Ca2N (R-3m) / revPBE / effective isotropic shear modulus μ 14.4 GPa / Young's modulus of a randomly oriented polycrystal 37.6 GPa / ν_iso 0.308 / elastic tensor component C11 96.1 GPa / elastic tensor component C12 26.7 GPa / elastic tensor component C13 4.7 GPa
titanium tin carbide MAX phase / r2SCAN / effective isotropic shear modulus μ 99.8 GPa / Young's modulus of a randomly oriented polycrystal 243 GPa / ν_iso 0.218 / elastic tensor component C11 277 GPa / elastic tensor component C12 84.7 GPa / elastic tensor component C13 73.4 GPa; vs measured: shear modulus = 83.9 GPa, Young's modulus = 207.4 GPa, Poisson's ratio = 0.24
211 MAX phase Ta₂AlC / revPBE / effective isotropic shear modulus μ 121 GPa / Young's modulus of a randomly oriented polycrystal 299 GPa / ν_iso 0.237 / elastic tensor component C11 333 GPa / elastic tensor component C12 113 GPa / elastic tensor component C13 124 GPa; vs measured: shear modulus = 121 GPa (211 MAX phase), Young's modulus = 292 GPa (211 MAX phase), Poisson's ratio = 0.2 (211 MAX phase)
eta-TiNi3 (P63/mmc) / RPBE / effective isotropic shear modulus μ 92.8 GPa / Young's modulus of a randomly oriented polycrystal 237 GPa / ν_iso 0.277 / elastic tensor component C11 312 GPa / elastic tensor component C12 120 GPa / elastic tensor component C13 99.1 GPa